C15 ScNi$_{2}$ / PET-OMat-S (machine-learned potential) / volume 14 Å³/atom [lab value: volume 13.84 Å³/atom (diffraction)]
tetragonal BaTiO3 (space group P4mm) / LDA / electron effective mass 0.55 m_e [lab value: electron mass 6.5 m_e]